Q: What does GW (G0W0 from PBE) give for TiSiO4 (space group Cmmm) (+2% uniaxial strain along [001], other dimensions held)?
A: The calculated smallest direct gap is 2.654 eV.

Task: estimate the GW (G0W0 from LDA) result for CuAu-ordered GaInP₂ (at 1.5 GPa).
Answer: calculated smallest direct gap 1.644 eV
Experimentally, Ga0.5In0.5P (alloy, F-43m) at ambient pressure has a band gap of 1.98 eV.

Task: estimate the HSEsol result for NaAg₃Li₄S₄ (space group P4̄3m) (-1% biaxial strain in the (001) plane).
Answer: calculated smallest direct gap 2.025 eV

Task: estimate the HSE06@PBE result for InAlO₃ (space group R32).
Answer: calculated smallest direct gap 4.507 eV

Q: What does PBEsol+D3(BJ) give for Sn₄S₅Se₃ (space group P3m1) (+2.4% biaxial strain in the (0001) plane)?
A: The calculated smallest direct gap is 0.687 eV.
As measured, unstrained SnS1.25Se0.75 (alloy, P-3m1) has an optical gap of 1.71 eV (300 K, piezoreflectance).

Q: What does PBEsol give for Ba₃SrTa₂O₉ (space group P3̄m1) (-2% biaxial strain in the (11-20) plane)?
A: The calculated smallest direct gap is 3.386 eV.

Task: estimate the GW (G0W0 from PBEsol) result for BN (space group P-6m2) (+0.75% shear strain between [1-100] and [0001]).
Answer: calculated smallest direct gap 6.109 eV
When BN (hexagonal (layered), P63/mmc) is measured, the smallest direct gap is 6.42 eV (film, 300 K, photocurrent excitation spectroscopy).

Q: What does HSE06 give for InAl₂P₃ (space group P3m1)?
A: The calculated smallest direct gap is 2.547 eV.

Q: What does GW (G0W0 from LDA) give for zinc-blende SiSn?
A: The calculated smallest direct gap is 1.143 eV.

Task: estimate the MS2 result for CuLaTe₂ (space group R3̄m).
Answer: calculated smallest direct gap 1.287 eV

Task: estimate the HSE06 result for macedonite (PTO).
Answer: calculated smallest direct gap 3.561 eV

Task: estimate the GW (G0W0 from PBE) result for hafnium orthosilicate (HfSiO₄) (space group F4̄3m) (-2.4% biaxial strain in the (001) plane).
Answer: calculated smallest direct gap 6.991 eV